Computed values

According to HSE06 hybrid DFT, the (0001) surface plane of 1T-Li2NiO2 (thickness t = 4.9 Å) has an electron affinity (EA) of 0.9 eV.
At the MACE-MPA-0 (machine-learned potential) level, IrNa2O4 (C2/m, #12) shows a V/N of 13 Å³/atom.
According to EAM (force field), CoFe6 (R-3, #148) has a V/N of 12 Å³/atom.
At the DFT-LDA level, the (101) surface plane of Au2IrMg3 (P4/mmm, #123) (thickness t = 15.0 Å) (remark: doubtful: it includes the strain energy of another functional's geometry) shows a specific surface energy of 1.6 J/m^2.
At the r2SCAN meta-GGA level, a P_Rh^0 center in MoPRh (Pnma, #62) (24 atoms per supercell) shows a mean density of states in a window of roughly ±0.4 eV centred on EF of 0.541 states/eV per atom.
At the r2SCAN meta-GGA level, the (010) surface of Ga2AlB2As5 (Cm) (5.6 Å film) shows a VBM depth below vacuum of 5.4 eV.
According to PET-OMat-S (machine-learned potential), AgAs2AuBa2 (P-6m2, #187) has a lowest ω_opt(Γ) (< 0 if imaginary) of 52.25 cm-1.
According to r2SCAN meta-GGA, an Ag_Pd center in Al2PdPtZr2 (P-6m2, #187) (1/6 substitution) (remark: doubtful) has a substitution energy E_sub of 1.3 eV.
At the r2SCAN meta-GGA level, the (001) surface plane of Ga2NTa3 (P4132, #213) (thickness t = 3.5 Å) shows a mean nearest-neighbor separation of 2.282 angstrom, a vertical distance between the film's topmost and bottommost nuclei of 2.655 angstrom and a closest atom–atom distance of 1.998 angstrom.
At the DFT (PBEsol) level, As2HfNi (P4/nmm, #129) shows a V/N of 16 Å³/atom.
At the DFT (PBEsol) level, Co2FePt (P4/mmm, #123) shows a mean density of states in a window of roughly ±0.4 eV centred on EF of 1.071 states/eV per atom, a spin polarization around the Fermi energy of -37.08 % and a highest spin moment of any atom of 2.762 μ_B.
At the r2SCAN meta-GGA level, a slab cut parallel to the (110) plane of FeGeMn2 (approximately 8 Å thick) shows a mean density of states in a window of roughly ±0.2 eV centred on EF of 0.681 states/eV per atom, a spin polarization around the Fermi energy of 5.10 % and a highest spin moment of any atom of 3.531 μ_B.
According to DFT (PBEsol), a Hg_Zn center in Cu2Sc3Zn3 (P-62m, #189) (1/9 substitution) has a mean density of states in a window of roughly ±0.4 eV centred on EF of 0.793 states/eV per atom.
According to DFT-LDA, I6LiNaRe (P312, #149) (remark: not the ground state; doubtful: it includes the strain energy of another functional's geometry) has an excess enthalpy over a mechanical mixture of P-31m Li2ReI6 and P-31m Na2ReI6 of 3.870 meV/atom.
At the HSE06 hybrid DFT level, CoFeGaSi (F-43m, #216) (remark: doubtful: it includes the strain energy of another functional's geometry) shows a formation energy of 0.1 eV atom⁻¹.
Measurements on Mg0.2Zn0.8O (wurtzite, P63mc) find a band gap of 3.58 eV (film, 300 K, UV-Vis transmittance and reflectance). At the GW (G0W0 from r²SCAN) level, MgO5Zn4 (Immm, #71) shows a theoretical width of the largest electronic gap close to EF of 3.287 eV and a theoretical HOMO-LUMO gap of 3.287 eV.
According to DFT (PBEsol), a Pt_Li center in lithium niobite (LiNbO2) (1/8 substitution) has a substitution energy E_sub of 5.9 eV.
According to HSE06 hybrid DFT, TaMoS2Te2 (Pm) has a theoretical bandgap of 0.0 eV.
According to SevenNet-0 (machine-learned potential), a neutral As interstitial in SrAuAs (P-6m2) (36-atom cell, from the pure elements) has an E_form of 0.8 eV.
According to r2SCAN meta-GGA, the (100) surface of BaScAu (P4/nmm) (14.5 Å film) has a mean nearest-neighbor separation of 2.908 angstrom, a vertical distance between the film's topmost and bottommost nuclei of 12.64 angstrom and a closest atom–atom distance of 2.653 angstrom.
At the r2SCAN meta-GGA level, a neutral P-on-As antisite (next to 4 In) in In7AlP4As4 (Cmm2) (32-atom cell) shows an average nearest-neighbor outward relaxation at the defect site of -0.057 angstrom and a largest host-atom relaxation distance of 0.059 angstrom.
At the HSE06 hybrid DFT level, SnGe2Si9 (R3) shows a theoretical width of the largest electronic gap close to EF of 0.912 eV and a theoretical HOMO-LUMO gap of 0.912 eV.
According to DFT (PBEsol), the (101) surface plane of Mo3Nb2Ta (P4/mmm, #123) (thickness t = 9.1 Å) has a specific surface energy of 3.3 J/m^2.
At the DFT (PBEsol) level, Li3SmBi2 (P-3m1) shows a formation energy of -0.7 eV atom⁻¹.
According to r²SCAN+rVV10, a Vac_Si^0 center in SiTaTe (P4/nmm, #129) (24 atoms per supercell) has a mean density of states in a window of roughly ±0.4 eV centred on EF of 0.485 states/eV per atom.
According to OFR2, a Ge_Si center (site 3 of 3) in PdPtSi (Pm, #6) (1/12 substitution) has a mean density of states in a window of roughly ±0.4 eV centred on EF of 0.222 states/eV per atom.
At the r2SCAN meta-GGA level, IrO3 (R-3c) shows a cell parameter a of 4.807 angstrom and a unit-cell edge length c of 12.76 angstrom.
According to r²SCAN+rVV10, the (100) surface of YMnFeGe2 (I-4m2) (7.8 Å film) has a mean density of states in a window of roughly ±0.2 eV centred on EF of 0.492 states/eV per atom, a spin polarization around the Fermi energy of 19.04 % and a highest spin moment of any atom of 3.788 μ_B.
At the MS-PBEl level, a (010) film of Sc6SiSe5 (about 12 Å thick ({110} on the underlying cubic axes), with Y for the outermost Sc) shows a mean density of states in a window of roughly ±0.2 eV centred on EF of 0.513 states/eV per atom.
At the HSE06 hybrid DFT level, the (11-20) surface plane of BeHgS4Zn2 (R3m, #160) (thickness t = 7.5 Å) shows a mean nearest-neighbor separation of 2.232 angstrom, a vertical distance between the film's topmost and bottommost nuclei of 6.765 angstrom and a closest atom–atom distance of 2.015 angstrom.
At the DFT (PBEsol) level, a Vac_Cr^0 center in B6CrTa2 (P6/mmm, #191) (36 atoms per supercell) shows a mean density of states in a window of roughly ±0.4 eV centred on EF of 0.353 states/eV per atom and a spin polarization around the Fermi energy of 12.47 %.
Measurements on Ga2Se3 (phase not stated) find a formation enthalpy of -406 kJ/mol (298 K, emf cell). At the PET-MAD-S 1.6 (machine-learned potential) level, gallium(III) selenide (I41md, #109) shows a formation energy of -0.7 eV atom⁻¹.